Computed values

MnFe2Pd3Ni6 (Pm) / r²SCAN / density of states within about 0.4 eV of the Fermi level: 0.530 states/eV per atom / spin polarisation near the Fermi level: -46.46 % / largest spin moment on one atom: 3.786 μB
Ti9WGe6 (Amm2), Si substituting for Ge (site 2 of 4), 1 in 12 / GGA-PBE / density of states within about 0.4 eV of the Fermi level: 0.798 states/eV per atom
monoclinic ordered Sn0.2Ge0.8S0.2Te0.8 (Cm), neutral missing germanium atom (v_Ge) (site 2 of 4), vs. pure elements, 30 atoms/cell / rVV10 / formation energy: 1.08 eV
Nb2CAs MAX phase, carbon-site nitrogen (N_C), 1 in every 8 substituted / r²SCAN / density of states within about 0.4 eV of the Fermi level: 0.349 states/eV per atom
monoclinic Hf2Ti4C3N3 (Cm), neutral missing hafnium atom (v_Hf) (next to 2 C and 4 N), 36-site supercell / r²SCAN / mean outward shift of the defect site's first shell of neighbours: 0.080 Å / largest shift of a host atom: 0.142 Å
monoclinic YLuCl6 (C2), isolated sheet, 3-layer-thick film / r²SCAN+D3(BJ)-ATM / electron affinity: 3.21 eV
In3As2Sb (P3m1), (11-20) surface, 8.8 Å film / GGA-PBE (remark: doubtful: it includes the strain energy of another functional's geometry) / surface energy: 0.37 J/m²
trigonal Hf4Al2CN (P-3m1), (11-20) surface plane, 6.4-Å-thick slab / GGA-PBE / work function: 3.27 eV
TaNbP2 (Imm2), (100) surface, 8.3 Å film / HSE03 / work function: 4.81 eV
AlB2-type niobium diboride / GGA-PBEsol / density of states within about 0.4 eV of the Fermi level: 0.318 states/eV per atom
rhombohedral PdNiSi4 (R-3m) / GGA-PBEsol / volume: 14.5 Å³ per atom
GeBiSbSe4, neutral antisite selenium on the antimony sublattice (Se_Sb) in a sheet, 28-site supercell / rev-vdW-DF2 (remark: doubtful) / work function: 5.41 eV
α-titanium, substitutional zirconium (Zr_Ti), 1 in every 36 substituted / MACE-MPA-0 (machine-learned potential) / substitution energy: 0.18 eV
rhombohedral yttrium oxide fluoride / GGA-PBEsol / volume: 12.9 Å³ per atom; vs experimental value: volume = 13.10 Å³/atom (diffraction)
BiPO4 (Cmcm), (001) surface, 7.2 Å film / r²SCAN / mean distance to the nearest neighbour: 1.664 Å / distance between the film's outermost nuclei: 5.843 Å / shortest distance between two atoms: 1.526 Å
orthorhombic Pb3ZrTi2O9 (Cmm2), neutral missing oxygen atom (v_O) (next to 1 Ti), vs. pure elements, 30 atoms/cell / GGA-PBE / formation energy: 5.02 eV
trigonal ordered In0.75Ga0.25Se0.75S0.25 (P3m1), selenium-site antimony (Sb_Se) (site 1 of 3), 1 in every 12 substituted / PBE+D3(BJ) (remark: doubtful) / net spin moment of the cell: 0.335 μB / largest spin moment on one atom: 0.081 μB
Sn3S2Te4, sheet / PBE+D3 / density of states within about 0.4 eV of the Fermi level: 0.389 states/eV per atom
monoclinic ordered Ge0.8Si0.2 (C2/m), silicon-site arsenic (As_Si), 25% As doping / LDA / computed gap between filled and empty levels: 0.000 eV
CaSr3, (111) film, about 14 Å thick, with Y for the outermost Ca / RPBE / work function: 2.63 eV
monoclinic TiPtSe2Te2 (Pm), isolated sheet, 2-layer-thick film / optB88-vdW / density of states within about 0.2 eV of the Fermi level: 0.247 states/eV per atom
zinc-blende boron monophosphide, neutral lithium interstitial (Li_i), 54-atom cell, P-rich growth conditions / rSCAN (remark: doubtful: it includes the strain energy of another functional's geometry) / formation energy: 1.90 eV
cubic carbon (C) (Fd-3m), substitutional oxygen (O_C), 1 in every 54 substituted / LDA (remark: doubtful: it includes the strain energy of another functional's geometry) / substitution energy: 5.08 eV
monoclinic ordered Mg0.5Zn0.5Br2 (C2/m), isolated sheet, 3-layer-thick film / PBE+D3(BJ) / ionization energy: 7.09 eV